First-principles data

compound & space group & theory & average volume per atom [Å^3/atom] & experimental value \\
\hline
fcc strontium & - & rev-vdW-DF2 & 52.3 & volume = 56.32 Å³/atom (diffraction) \\
orthorhombic LaFeO3 & Pnma & vdW-DF-cx & 11.2 & volume = 12.14 Å³/atom (275 K, diffraction) \\
PdTe2 & P-3m1 & vdW-DF2 & 29.0 & volume = 23.90 Å³/atom (113 K, diffraction) \\
D023 zirconium trialuminide & I4/mmm & DFT-PBE & 17.5 & volume = 17.28 Å³/atom (diffraction) \\
zirconium trisulfide (ZrS$_3$) & P2$_1$/m & DFT-PBEsol & 20.6 & - \\
terbium mononitride (TbN) & Fm$\bar{3}$m & optB86b-vdW & 14.8 & volume = 15.01 Å³/atom (diffraction) \\
LTB (Li$_2$B$_4$O$_7$) & I4$_1$cd & revPBE+D3 & 8.8 & volume = 8.89 Å³/atom (diffraction) \\
BaV$_2$O$_5$(SeO$_3$) & Pnma & r²SCAN+rVV10 & 13.8 & volume = 14.02 Å³/atom (296 K, diffraction) \\